Computed values

formula & symmetry & case & method & remark & result & expt. \\
\hline
orthorhombic zirconium oxide & Pca2$_1$ & under biaxial strain of -3% in the (001) plane & PBEsol & - & calculated energy gap 3.73 eV & unstrained ZrO2 (phase not stated): band gap 5.8 eV (indirect) \\
tetragonal W$_2$GeSi$_3$ & I4$_1$md & - & MACE-MPA-0 (machine-learned potential) & - & incompressibility 270 GPa & - \\
orthorhombic Ti$_5$Mo$_2$C$_3$N$_4$ & Imm2 & under biaxial strain of +3% in the (100) plane & PBEsol & - & cell parameter a 2.953 Å; lattice constant b 4.379 Å; lattice parameter c 21.79 Å; density ρ 6.166 g cm⁻³; average distance from each atom to its closest neighbor 2.121 Å; shortest center-to-vertex distance in the C coordination polyhedron 2.096 Å & - \\
stannic sulfide & - & two-dimensional crystal, biaxially strained in plane by +3% & r2SCAN & - & lowest zone-center optical phonon frequency (negative if imaginary) 194.1 cm-1 & - \\
rhombohedral elemental antimony & - & - & PBE & without LO-TO splitting & ω$_{max}$(Γ) 152 cm-1 & highest zone-centre phonon 155.8 cm⁻¹ (single crystal, 7 K, femtosecond pump-probe reflectivity) \\
CdZnTe2 & R3m & - & PBEsol & - & calculated lowest direct band-gap energy E$_{dir}$ 0.707 eV & - \\
W$_2$MoS$_6$ & - & two-dimensional crystal & PBE & - & m$_e$* 0.39 mₑ & - \\
NaBiSe2 & R3m & - & PBEsol & - & m$_e$* 0.49 mₑ & - \\
rhombohedral MoNbN$_2$ & R$\bar{3}$m & - & PBE & - & volume 10.5 Å³/atom & - \\
Pb2HfSnO6 & Pmm2 & +2% biaxial strain in the (010) plane & PET-OMat-S (machine-learned potential) & - & energy difference ΔE with respect to the unstrained lattice 7.905 meV/atom; mean biaxial stress (tension positive) 4.151 GPa & - \\
cadmium dibromide & - & two-dimensional crystal, fixed CdCl$_2$ cell & rSCAN & - & hole effective mass m$_h$* harmonically averaged over directions 0.701 mₑ & - \\
zirconium disulphide & - & two-dimensional crystal & PBEsol & - & ionization potential 6.38 eV & - \\
CuAu-ordered AlGaAs$_2$ & P$\bar{4}$m2 & - & GW (G0W0 from PBE) & - & calculated energy gap 1.40 eV & - \\
WMoSe$_3$Te & - & two-dimensional crystal & PBE & doubtful & ionization potential 5.29 eV & - \\
rhombohedral cadmium metastannate & R32 & under biaxial strain of -1.5% in the (0001) plane & r2SCAN & doubtful & hole effective mass m$_h$* harmonically averaged over directions 1.531 mₑ & - \\
monoclinic SnSi$_2$O$_6$ & C2 & -0.5% uniaxial deformation along [100] & MACE-MPA-0 (machine-learned potential) & - & energy difference ΔE with respect to the unstrained lattice 0.057 meV/atom; σ (uniaxial, tension positive) -0.244 GPa & - \\
monoclinic Sn$_4$S$_7$Se & Cm & under biaxial strain of -1.5% in the (100) plane & PBE+D3(BJ) & - & longest Se bond length in the first coordination shell 2.681 Å; perpendicular strain ε$_⊥$ along the (100) normal 1.310 % & - \\
rhombohedral H$_3$Cu$_2$O$_3$Br & R$\bar{3}$m & - & LDA & doubtful: it includes the strain energy of another functional's geometry & formation energy -0.93 eV/atom & CuBr2(Cu(OH)2)3 (phase not stated): formation enthalpy -378.1 kcal/mol, or -0.9109 eV/atom (single crystal, 298 K) \\
trigonal W$_2$S$_3$Se & P$\bar{3}$m1 & P$\bar{3}$m1 site ordering, fraction of unlike pairs = 20% & BLYP & doubtful: it includes the strain energy of another functional's geometry & formation energy -0.74 eV/atom & - \\
SnGe3 & P63mc & +1.5% uniaxial strain along [0001] & r2SCAN & - & volume 26.1 Å³/atom & - \\
monoclinic Sc$_5$AlN$_6$ & C2/m & under biaxial strain of -2% in the (001) plane & PBE & - & energy difference ΔE with respect to the unstrained lattice 13.77 meV/atom; mean biaxial stress (tension positive) -9.929 GPa & - \\
WZ gallium monoarsenide & - & - & r2SCAN & - & Debye characteristic temperature from elastic data 345.9 K & GaAs (F-43m): Debye temperature 344 K (0 K) \\
orthorhombic TaW$_2$ & Fmmm & - & rev-vdW-DF2 & - & volume 16.4 Å³/atom & - \\
rhombohedral LaAgSeTe & R3m & - & PBE+D3(BJ) & - & calculated lowest direct band-gap energy E$_{dir}$ 1.722 eV & - \\
rhombohedral SnSi$_6$C$_7$ & R3m & - & PET-MAD-S 1.6+D3(BJ) (machine-learned potential) & without LO-TO splitting & ω$_{max}$(Γ) 929 cm-1 & - \\
trigonal GaAl$_2$PAs$_2$ & P3m1 & +1% axial strain along [0001] at fixed cross-section & HSE06@PBE & - & calculated energy gap 1.91 eV & - \\
rhombohedral InGaN$_2$ & R$\bar{3}$m & under an applied pressure of 4 GPa & GFN1-xTB (tight binding) & - & lowest zone-center optical phonon frequency (negative if imaginary) 110.5 cm-1 & - \\
trigonal Mg$_4$GeSnO$_8$ & P3m1 & - & rigid-ion Morse (force field) & without LO-TO splitting & ω$_{max}$(Γ) 880 cm-1 & - \\
tetragonal RbAgF$_3$ & I4/mcm & - & PBEsol & doubtful: it includes the strain energy of another functional's geometry & formation energy -1.84 eV/atom & - \\
orthorhombic TlPI$_4$ & Cmmm & - & PET-OMAD-S (machine-learned potential) & - & formation energy -0.30 eV/atom & - \\
monoclinic CdSnO$_2$ & P2$_1$/m & under an applied pressure of 9 GPa & PET-MAD-S 1.6+D3(BJ) (machine-learned potential) & - & volume 14.8 Å³/atom & - \\
monoclinic YInTaNbO$_8$ & P2 & - & r2SCAN & - & volume 12.4 Å³/atom & - \\